Calculated properties

Calculations on Ca4In3 (R-3, #148) with PBEsol yield a D(E) averaged from about 0.4 eV below to about 0.4 eV above E_F of 0.542 states/eV per atom. Calculations on a substitutional Te impurity at the Zn site in ilmenite-type zinc metagermanate (R-3, #148) (1-in-8 replacement) with r²SCAN yield a ΔE_sub of 6.3 eV. Calculations on a Ta8Ru(110) slab (I4/mmm, #139) (d_slab = 20.7 Å) with r²SCAN yield a D(E) averaged from about 0.2 eV below to about 0.2 eV above E_F of 0.924 states/eV per atom. Calculations on ZnGeH6 (R-3, #148) with r²SCAN yield a cell parameter a of 4.848 Å and a lattice parameter c of 11.88 Å. With PBEsol, we obtain for a substitutional Ru impurity at the Sn site in Sr2PbO4-type cadmium stannate (1-in-4 replacement) a total spin moment per cell of 2.062 μB. With DD-RSH-CAM, we obtain for a substitutional W impurity at the Si site in Bi2Si3O9 (P63/m, #176) (1-in-6 replacement) a computed electronic gap between occupied and empty levels of 4.025 eV, a total spin moment per cell of 2 μB and a maximum local spin moment of 1.005 μB. With PBEsol, we obtain for Cs2AgCl7 (I4/mmm) a lowest zone-center optical phonon frequency (negative if imaginary) of 33.71 cm-1. Calculations on a neutral Bi-on-In antisite (site 2 of 2) in In3BiTe4 (I4/mmm) (32-atom cell) with LDA yield a D(E) averaged from about 0.4 eV below to about 0.4 eV above E_F of 0.466 states/eV per atom. With r2SCAN+SOC, we obtain for the neutral C interstitial in Ba2PtCuSb2 (P-6m2, #187) (24 atoms per supercell) a D(E) averaged from about 0.4 eV below to about 0.4 eV above E_F of 0.315 states/eV per atom. Experiment gives undoped YInO3 (P63cm) a band gap of 3.8 eV (powder, diffuse reflectance edge). With r2SCAN0, we obtain for a substitutional Te impurity at the In site in hexagonal yttrium indium oxide (P63cm, #185) (1-in-6 replacement) (remark: doubtful: a missing or small moment may come from starting with too little spin, or none) a computed widest band gap in the vicinity of the Fermi level of 1.495 eV, a computed electronic gap between occupied and empty levels of 0.000 eV, a total spin moment per cell of 0.000 μB and a maximum local spin moment of 0.000 μB. Calculations on a Cs2Zn2STe2(110) slab (C2/m, #12) (d_slab = 8.2 Å) with r2SCAN+rVV10+SOC (remark: doubtful: it includes the strain energy of another functional's geometry) yield a surface formation energy of 0.3 J m⁻². With r²SCAN, we obtain for Ru3Pd3Al5Ga (Cmm2, #35) a D(E) averaged from about 0.4 eV below to about 0.4 eV above E_F of 0.216 states/eV per atom and a RuPdGa2–RuPdAl2 mixing energy (P4/mmm endmembers as reference) of -0.814 meV/atom. With HSE06, we obtain for a PtNi5(110) slab (P4/mmm, #123) (d_slab = 10.9 Å) (remark: doubtful: the cells may be in different spin or electronic states, so their differences needn't come from the stated change) a D(E) averaged from about 0.2 eV below to about 0.2 eV above E_F of 0.221 states/eV per atom, a spin polarisation in the vicinity of the Fermi level of -14.17 % and a maximum local spin moment of 1.296 μB. Calculations on EuIr2Si2 (I4/mmm, #139) with MGGAC yield a D(E) averaged from about 0.2 eV below to about 0.2 eV above E_F of 0.517 states/eV per atom, a spin polarisation in the vicinity of the Fermi level of 43.25 % and a maximum local spin moment of 6.394 μB. Calculations on a substitutional N impurity at the O site in sodium peroxide (NaO) (P63/mmc, #194) (1-in-16 replacement) with r²SCAN yield a cell parameter a of 3.695 Å, a lattice parameter c of 8.354 Å, a mean dopant–nearest-neighbour distance of 1.420 Å and a change in average atomic volume of 1.232 %. In experiments on Ag (Fm-3m), the mean surface energy is 1.1 J/m² (at the melting point). With r2SCAN+SOC, we obtain for the (311) surface of Ag (Fm-3m) (12.2 Å film) (remark: doubtful: it includes the strain energy of another functional's geometry) a surface formation energy of 1.1 J m⁻². With HSE06, we obtain for neutral As on the Au site in SrAuAs (P-6m2, #187) (24-atom supercell, referenced to the pure elements) (remark: doubtful: it includes the strain energy of another functional's geometry) an E_f of 1.1 eV. Calculations on a V8Mo(100) slab (I4/mmm, #139) (d_slab = 17.9 Å) with HSE06 yield a vacuum work function of 3.6 eV. Calculations on YZnIn2 (P4/mmm, #123) with PBEsol yield a D(E) averaged from about 0.4 eV below to about 0.4 eV above E_F of 0.363 states/eV per atom. With PET-OMat-S+D3(BJ) (machine-learned potential), we obtain for Hf2S2SeTe (Pm, #6) a Hill shear modulus of 24.92 GPa, an aggregate Young's modulus Y (VRH) of 59.93 GPa and a Voigt-Reuss-Hill Poisson ratio ν_VRH of 0.203. With PBEsol, we obtain for a (10-10) thin film of Cu5Al (~8 Å slab cut parallel to {11-20} of the hexagonal parent structure, with Ag occupying the outermost Cu sites) an avg. NN distance r_NN of 2.542 Å, a z_max − z_min of the atomic positions of 6.991 Å and a first-neighbor distance from a substitutional site to the film's host atoms of 2.603 Å. With PBEsol, we obtain for a substitutional Sb impurity at the Si site in Co2ZnSi (Fm-3m, #225) (1-in-8 replacement) a cell parameter a of 5.606 Å, an average distance from the impurity site to the 8 nearest atoms of 2.499 Å and a change in average atomic volume of 2.747 %. Calculations on a 2D form of HfSeHBr (R3m, #160) (1L nanosheet) with BEEF-vdW (remark: doubtful) yield an E_vac − E_VBM of 6.4 eV. Calculations on a sheet of PtTe2 (C2/m) (2 layers) with rVV10 yield an avg. NN distance r_NN of 2.739 Å, a z_max − z_min of the atomic positions of 8.899 Å and an average layer-to-layer distance of 6.019 Å.